- Ba2PdSi (P21/m): r2SCAN mean atomic volume 31.7 A^3/atom
- HfZrF8 (C2): r2SCAN mean atomic volume 12.2 A^3/atom
- Co9Se6S2 (Fm-3m): r2SCAN mean atomic volume 15.6 A^3/atom
- Sr3LaTa3O11(O2) (P1): r2SCAN mean atomic volume 12.9 A^3/atom
- Zn2OH(OH) (Pmn2_1): r2SCANh mean atomic volume 10.7 A^3/atom
- Nd3Cu2GeTaTe4S3O28 (P1): r2SCAN+U mean atomic volume 13.7 A^3/atom
- CsLa3Ir3Si10 (Cmcm): r2SCAN mean atomic volume 22.1 A^3/atom
- Ti4Ga2C3 (R-3m): r2SCAN mean atomic volume 12.8 A^3/atom
- MgVO2 (P2/c): r2SCAN mean atomic volume 9.5 A^3/atom
- trirhenium nonachloride (R-3m): r2SCAN+rVV10 mean atomic volume 25.5 A^3/atom; vs experiment: volume = 26.13 Å³/atom (diffraction)
- Gd2O3 (Ia-3): r2SCAN mean atomic volume 15.8 A^3/atom; vs experiment: volume = 15.70 Å³/atom (diffraction)
- chalcopyrite copper aluminium disulphide (I-42d): r2SCANh mean atomic volume 18.4 A^3/atom; vs experiment: volume = 18.38 Å³/atom (diffraction)
- RbNaNi2Rh2AlSi3 (Pmm2): r2SCAN+rVV10 mean atomic volume 18.2 A^3/atom
- NaSr15Ir8Ta8O48 (R3): r2SCAN mean atomic volume 12.6 A^3/atom
- trisodium orthovanadate (Pnma): r2SCAN mean atomic volume 14.3 A^3/atom
- TlAl7Cr7SnSb8O48 (C2): r2SCAN+U mean atomic volume 10.3 A^3/atom
- Li12Ni9Al26Si (P-3m1): BEEF-vdW mean atomic volume 13.4 A^3/atom
- CdV2O5 (Cmcm): r2SCAN mean atomic volume 14.1 A^3/atom
- AlSiS3 (P-1): optB86b-vdW mean atomic volume 22.0 A^3/atom
- Ti3B8O6N8 (P3): r2SCAN mean atomic volume 10.5 A^3/atom
- Cd19Te15Se4 (P3): r2SCAN+rVV10 mean atomic volume 34.0 A^3/atom
- HPC-bismuth sesquioxide, no spin: r2SCAN mean atomic volume 15.2 A^3/atom; vs experiment: Bi2O3 (P-421c): volume = 16.91 Å³/atom (diffraction)
- RhSbS (P213): r2SCAN+rVV10 mean atomic volume 18.4 A^3/atom
- InZr2N3 (P2_1/m): r2SCAN mean atomic volume 15.7 A^3/atom
- CsAg2Se2 (I4/mmm): r2SCAN mean atomic volume 28.1 A^3/atom
- fcc quicksilver (Fm-3m), no spin: r2SCAN mean atomic volume 27.6 A^3/atom; vs experiment: Hg (P21/c): volume = 45.13 Å³/atom (diffraction)
- Mg2CdO3 (P-3m1): r2SCAN+rVV10 mean atomic volume 10.4 A^3/atom
- CdGa3As3Te (P63mc): r2SCAN mean atomic volume 25.7 A^3/atom
- Ag3ZnO4 (R-3m): r2SCAN+rVV10 mean atomic volume 17.7 A^3/atom
- Ta2SiB3 (Cmcm): r2SCAN mean atomic volume 10.3 A^3/atom
- Bi12In19GaO48 (C2), no spin: r2SCANh mean atomic volume 14.6 A^3/atom
- Ba8Sr7Pd(O2)16 (P1): r2SCAN mean atomic volume 15.8 A^3/atom